Calculated properties

DFT-HSE06 predicts that Hg₃Zn₃Se₄Te₂ [P3m1] has a computed band gap of 0.56 eV.

r2SCAN+D3(BJ) predicts that zirconium trisulfide [P2₁/m] (uniaxial [001] strain of -1.5%) has a computed band gap of 1.49 eV. Experimentally, unstrained ZrS3 (monoclinic, P21/m) has an optical gap of 2.17 eV (single crystal, optical transmission).

PBEsol+DMFT predicts that NiPt [P2/m] has a computed band gap of 0.00 eV. As measured, Pt0.5Ni0.5 (alloy, disordered fcc, Fm-3m) has a band gap of 0 eV (a metal, no gap).

LAK gives SnSSe [P6₃mc] a computed band gap of 1.33 eV. In experiments on SnSSe (alloy, P-3m1), the band gap is 1.59 eV (nanostructure, diffuse reflectance).

TPSSh gives C₆H₇IO₃ [P1] a computed band gap of 4.97 eV.

MS2 predicts that TiNb₃CN₃ [P3m1] (uniaxial [11-20] strain of -2.4%) has a computed band gap of 0.00 eV.

DFT-HSE06 gives calcium tellurite [P2₁/c] a computed band gap of 4.77 eV.

DFT-HSE06 gives Bi3SbTe6 [R-3m] (R-3m order with 17% unlike pairs) a computed band gap of 0.69 eV.

DFT-PBEsol gives Ti₃MoCo₂Si₃ [Amm2] (+2% (001) biaxial strain, out-of-plane dimension fixed) a computed band gap of 0.00 eV.

r2SCAN+D3(BJ) gives SbAlCl₆ [C2/m] (-0.5% isotropic strain within the (010) plane) a computed band gap of 3.84 eV.

DFT-HSE06 predicts that CaAg₆Ge₂ [P4/mmm] (+2% isotropic strain within the (001) plane) has a computed band gap of 0.00 eV.

GFN1-xTB (tight binding) gives Ge₃Si₂C [P3m1] ([11-20]–[0001] shear strain: +1.5%) a computed band gap of 0.00 eV.

DFT-PBEsol predicts that WPt₅ [P4/mmm] (P = 16 GPa) has a computed band gap of 0.00 eV.

HLE17 predicts that GaSiO₃ [P-31m] ([1-100]–[0001] shear strain: +2.25%) has a computed band gap of 4.36 eV.

HSEsol gives ordered AgCd₀.₅Zn₁.₅GaS₄ [P1] a computed band gap of 2.55 eV.

DFT-r2SCAN predicts that NbVReMoB₄ [Amm2] (+0.5% isotropic strain within the (100) plane) has a computed band gap of 0.00 eV.